- Al₄SiC₄ (Pnma, No. 62), start: r²SCAN: GW (G₀W₀@r2SCAN) calculated bandgap 2.32 eV [experiment: Al4SiC4 (hexagonal, P63mc): band gap = 2.4 eV (single crystal, UV-Vis-NIR transmittance)]
- Sn₃Sb₂O₈F₂ (P2₁/c, No. 14): HSE06+D3 calculated bandgap 2.62 eV
- La₃Cu₃Sb₄ (I4̄3d, No. 220): HSE06 hybrid DFT calculated bandgap 0.52 eV
- LiCuZn₄Al₂O₈ (Pm, No. 6): HSE06 hybrid DFT calculated bandgap 1.82 eV
- LiBiO₂(OH)₂ (P2₁/c, No. 14): HSE06 hybrid DFT calculated bandgap 2.24 eV
- Be₂AlSbTe₂ (Pmmm, No. 47): HSE06 hybrid DFT calculated bandgap 0.78 eV
- ZnGa₂Se₂S₂ (P4̄2m, No. 111): QSGW calculated bandgap 3.39 eV
- In₃AlAs₄ (P4̄3m, No. 215): HSE06 hybrid DFT calculated bandgap 1.04 eV
- Ca₅La₂O₈ (Immm, No. 71): HSE06 hybrid DFT calculated bandgap 4.13 eV
- Cu₃MnS₄ (P4̄3m, No. 215): HSE06 hybrid DFT calculated bandgap 0.81 eV
- CuMgSiPN₄ (I4̄, No. 82): r2SCAN meta-GGA calculated bandgap 2.09 eV
- fergusonite lutetium orthoniobate: DD-RSH-CAM with spin-orbit coupling calculated bandgap 6.30 eV
- InAl2P3 (Cmc21): r2SCAN+rVV10 calculated bandgap 2.09 eV
- La2BeGeO6 (Fm-3m): DD-RSH-CAM with spin-orbit coupling calculated bandgap 5.84 eV
- SrO2 (I41/acd): HSE06 hybrid DFT calculated bandgap 5.28 eV
- La₃O (I4/mmm, No. 139), NSP calculation: r2SCAN meta-GGA calculated bandgap 0.00 eV
- MgTiN₂ (R3̄m, No. 166): r2SCAN meta-GGA calculated bandgap 0.64 eV
- LaAs (lanthanum monoarsenide) (F4̄3m, No. 216): r2SCANh calculated bandgap 2.12 eV
- BaY₃Pt₄ (Pmn2₁, No. 31): r2SCAN meta-GGA calculated bandgap 0.00 eV
- Hf₂GeO₆ (C2/c, No. 15): HSE06 hybrid DFT calculated bandgap 5.58 eV
- MgAs (Pbca, No. 61): HSE06 hybrid DFT calculated bandgap 1.60 eV
- La₃PrSi₄O₅N₆ (P2₁3, No. 198): r2SCAN meta-GGA (remark: 4f levels left out) calculated bandgap 3.83 eV
- Ba5SrMg2Si4O16 (P2/c): DD-RSH-CAM with spin-orbit coupling calculated bandgap 8.37 eV
- In₂ONF (Ibca, No. 73): HSE06 hybrid DFT calculated bandgap 1.57 eV
- Mg₇Cd₈Zn₁₆SnTe₃₂ (Cm, No. 8): HSEsol calculated bandgap 2.00 eV
- Pt4Br7F9 (P2): HSE06 hybrid DFT calculated bandgap 1.70 eV
- Li₂Tl₃AgIn₆Se₁₂ (I4̄, No. 82): HSE06 hybrid DFT calculated bandgap 1.02 eV
- Li₂₄Zr₁₅N₂₈ (P3, No. 143): r2SCANh calculated bandgap 2.18 eV
- LiBeSb (P4/nmm): HSE06 hybrid DFT calculated bandgap 1.07 eV
- Li₇ScHf₂N₆ (P3̄1m, No. 162): HSE06 hybrid DFT calculated bandgap 2.76 eV
- Ta5Al2C4N4 (P-3m1): r2SCAN meta-GGA calculated bandgap 0.00 eV
- Cs₂Ba₃Mo₃Re₂O₂₀ (I4₁/a, No. 88): HSE06 hybrid DFT calculated bandgap 4.73 eV